At the MACE-MPA-0 (machine-learned potential) level, InAlAsSb [P3m1, trigonal] (-1% [11-20] uniaxial strain) shows a mean atomic volume of 29.3 Å^3/atom.
At the revTPSS level, HfSiO4 [I41md] (at 15 GPa) shows a mean atomic volume of 9.7 Å^3/atom. Experimentally, HfSiO4 (I41/amd) at ambient pressure has a volume of 10.73 Å³/atom (diffraction).
At the r2SCAN+D3(BJ) level, BiAlO3 [R-3c, rhombohedral] shows a mean atomic volume of 10.6 Å^3/atom.
According to GFN1-xTB (tight binding), Ga2Al4PAs5 [Cm, monoclinic] has a mean atomic volume of 22.2 Å^3/atom.
At the CHGNet 0.3.0 (machine-learned potential) level, δ-AuSn [P63/mmc] shows a mean atomic volume of 24.0 Å^3/atom. In the lab, it shows a volume of 22.35 Å³/atom (diffraction).
At the MACE-MPA-0 (machine-learned potential) level, In2GaAlO6 [R3] (+2.25% uniaxial strain along [0001]) shows a mean atomic volume of 11.3 Å^3/atom.
According to PBE+D3(BJ), LiHgB2C2 [P-3m1, trigonal] (pressure: 4 GPa) has a mean atomic volume of 9.8 Å^3/atom.
According to DFT-PBEsol, RhPtCo3Al10 [Pm, monoclinic] (under biaxial strain of +1.5% in the (001) plane) has a mean atomic volume of 15.9 Å^3/atom.
At the PET-MAD-S 1.6 (machine-learned potential) level, SrAl2SnO6 [I-42m] (at 6 GPa) shows a mean atomic volume of 10.0 Å^3/atom.
At the PET-MAD-S 1.6 (machine-learned potential) level, In3GaSb4 [R3m, rhombohedral] (+2.25% [0001] uniaxial strain) shows a mean atomic volume of 33.9 Å^3/atom.
At the PET-MAD-S 1.6+D3(BJ) (machine-learned potential) level, Li2TiWF12 [R-3m, rhombohedral] (under biaxial strain of +3% in the (0001) plane) shows a mean atomic volume of 15.9 Å^3/atom.
At the DFT-PBE level, AlGaN2 [P3m1] shows a mean atomic volume of 11.2 Å^3/atom.
At the DFT-PBE level, Sr2TiN2Br2 [I4/mmm, tetragonal] (-1.6% [001] uniaxial strain) shows a mean atomic volume of 21.3 Å^3/atom.
At the PBE+D3(BJ) level, NbMo2S3Se3 [P3m1, trigonal] shows a mean atomic volume of 18.6 Å^3/atom.
At the DFT-PBE level, Mg2Ir5CoB2 [P4/mbm, tetragonal] shows a mean atomic volume of 13.0 Å^3/atom.
According to DFT (LDA), ZnCTe2 [R3m, rhombohedral] has a mean atomic volume of 21.0 Å^3/atom.
According to DFT-r2SCAN, C [Fd-3m, cubic] has a mean atomic volume of 5.6 Å^3/atom. Measurements on it find a volume of 5.67 Å³/atom (313 K, diffraction).
According to PBE+U, FeCo3Ni8O16 [R3m, rhombohedral] has a mean atomic volume of 10.2 Å^3/atom.
At the WC level, Pb2Mg3As2O2 [I4/mmm, tetragonal] shows a mean atomic volume of 18.6 Å^3/atom.
At the DFT-PBEsol level, NbMoO5 [Amm2, orthorhombic] (-1% [001] uniaxial strain) shows a mean atomic volume of 13.3 Å^3/atom.
At the DFT-PBE level, Hg4TeSe3 [P-43m, cubic] (under biaxial strain of +2% in the (001) plane) shows a mean atomic volume of 32.9 Å^3/atom.
At the EAM (force field) level, Mg2AuAg [Fm-3m, cubic] (under biaxial strain of +1.5% in the (111) plane) shows a mean atomic volume of 19.8 Å^3/atom.
According to PBE+D3(BJ), HfVS4 [P-6m2, hexagonal] (moments aligned ferromagnetically) has a mean atomic volume of 18.9 Å^3/atom.
At the MACE-MPA-0+D3(BJ) (machine-learned potential) level, LiBiBr4 [C2/m, monoclinic] shows a mean atomic volume of 29.9 Å^3/atom.